Simulation summary

[r2SCAN+D3(BJ)-ATM] Mo4Se5Te3 (Pm, #6), (001) in-plane biaxial strain of -1% (remark: doubtful): mean electronic relative permittivity = 13.65, long-wavelength refractive index (mean over directions) = 3.694
[LDA] InGaO3 (P6_3/mmc, #194), (0001) in-plane biaxial strain of +0.8%: electron effective mass = 0.20 m_e
[r2SCAN] Mg3ZnO4 (Pm-3m, #221), (001) in-plane biaxial strain of +2%: energy relative to the unstrained cell = 6.968 meV/atom, mean in-plane stress, positive in tension = 5.985 GPa
[PBEsol] HfSnS2Te2, 2D form, +3% in-plane uniaxial strain perpendicular to the shortest lattice vector, other dimensions fixed: density of states within about 0.2 eV of the Fermi level = 0.263 states/eV per atom, uniaxial stress, positive in tension = 1.400 N/m
[PBE+U] TiVO4 (Pmn2_1, #31), shear strain of +4.5% between the [001] and [100] directions: largest spin moment on one atom = 1.001 μB
[r2SCAN] PdNi3Si8 (Cmmm, #65) (remark: doubtful: it includes the strain energy of another functional's geometry): formation energy = -0.3 eV/atom
[HSE06] Sc2Ge2Te5 (P-3m1, #164), +2.4% (0001) biaxial strain, out-of-plane dimension fixed: calculated band gap = 1.1 eV
[PBE] Nb3WCo12 (P4/mmm): volume = 12 Å³/atom
[SevenNet-0 (machine-learned potential)] Ni2BiSb (P-6m2): volume = 19 Å³/atom
[AM05] MoCo2Si (Fm-3m, #225), at the lattice parameters of CrCo2Si: density of states within about 0.2 eV of the Fermi level = 1.515 states/eV per atom, mean Fermi velocity = 1.936 10⁵ m/s, spin polarisation near the Fermi level = -40.20 %, largest spin moment on one atom = 0.496 μB
[GFN1-xTB (tight binding)] Ga7N2P3As2 (Imm2, #44) (remark: without LO-TO splitting): highest zone-center phonon = 386 cm-1
[LDA] In3GaSe3S, 2D form, under an in-plane biaxial strain of +0.75%: ionization potential = 6.0 eV
[LDA] Al2Cd (I4/mmm, #139): calculated band gap = 0.0 eV
[GW (G₀W₀@PBE)] Ge3SiO8 (P2/m), +2.4% biaxial strain in the (010) plane, other dimensions held: calculated band gap = 3.7 eV
[PBEsol] CdZnTe2 (P3m1, #156): lattice constant a = 4.424 Å, lattice constant c = 7.332 Å, density = 5.786 g/cm³, mean distance to the nearest neighbour = 2.682 Å
[PBE] parascandolaite (KMgF3), +3% (001) biaxial strain, out-of-plane dimension fixed: calculated smallest direct gap = 7.188 eV
[r2SCAN] LiCuMn4S8 (F-43m, #216), at the lattice parameters of LiCuTi4S8 (remark: doubtful): density of states within about 0.4 eV of the Fermi level = 0.373 states/eV per atom, spin polarisation near the Fermi level = 96.85 %
[PBE] RbKAu2 (Fm-3m, #225), 4 GPa: lowest optical phonon at the zone centre (negative if imaginary) = 41.31 cm⁻¹
[PBEsol] hcp Pd (P6_3/mmc, #194): elastic constant C13 = 146.6 GPa, elastic constant C33 = 301.1 GPa, elastic constant C44 = 32.29 GPa, Poisson's ratio (Hill average) = 0.398, longitudinal speed of sound in a polycrystal = 4.648 km/s, transverse speed of sound in a polycrystal = 1.913 km/s [expt.: Pd (fcc, Fm-3m): Poisson's ratio = 0.39, longitudinal speed of sound = 4540 m/s (293 K), transverse speed of sound = 1900 m/s]
[rev-vdW-DF2] PbSnSSe (Pm, #6): formation energy = -0.6 eV/atom
[TPSS] MnPd2Sb (Pm-3m, #221): density of states within about 0.4 eV of the Fermi level = 0.406 states/eV per atom, spin polarisation near the Fermi level = -8.64 %, largest spin moment on one atom = 3.962 μB [expt.: MnPd2Sb (Fm-3m): ordered moment = 4.4 μB (for Mn, magnetic and neutron diffraction study)]
[r2SCAN] TaW2MoP4 (Amm2): volume = 15 Å³/atom
[PBE] MgLa2P2Te (P-6m2, #187) (remark: doubtful: the cell is unstable against strain in DFT): elastic constant C11 = 62.03 GPa, elastic constant C12 = 32.93 GPa, elastic constant C13 = 32.02 GPa, elastic constant C33 = 86.19 GPa, elastic constant C44 = -12.44 GPa
[HSE06@PBE] Cs2PdI6 (I4/mmm, #139), +1% (001) biaxial strain, out-of-plane dimension fixed: calculated smallest direct gap = 1.306 eV
[r2SCAN] BaCu3Ga4 (P4/mmm, #123) (remark: doubtful: it includes the strain energy of another functional's geometry): formation energy = -0.2 eV/atom
[GFN1-xTB (tight binding)] SnSi5 (P3m1), +1% biaxial strain in the (0001) plane, other dimensions held: lowest optical phonon at the zone centre (negative if imaginary) = 53.46 cm⁻¹
[PBE+D3(BJ)] HfZrCl8 (P2), at 8 GPa: calculated band gap = 2.9 eV
[CHGNet 0.3.0+D3(BJ) (machine-learned potential)] WSSe (P-3m1, #164), -1.5% uniaxial deformation along [11-20] (remark: without LO-TO splitting): highest zone-center phonon = 393 cm-1 [expt.: WSSe (P3m1): highest zone-centre phonon = 422 cm⁻¹ (film, 1 layer, 10 K, Raman)]
[RPBE] PdPtGeSi (Pm, #6) (remark: doubtful: it includes the strain energy of another functional's geometry): formation energy = -0.5 eV/atom
[r2SCAN] ScGa2In3N6 (C2/m, #12), +1% uniaxial deformation along [001]: hole mass (harmonic mean over directions) = 0.610 m_e, energy relative to the unstrained cell = 1.056 meV/atom, uniaxial stress, positive in tension = 3.099 GPa
[HSE06@PBE] GeSb2Te4, sheet (remark: doubtful): ionization potential = 5.2 eV
[PBE+U] NaMnF5 (C2/c): formation energy = -2.7 eV/atom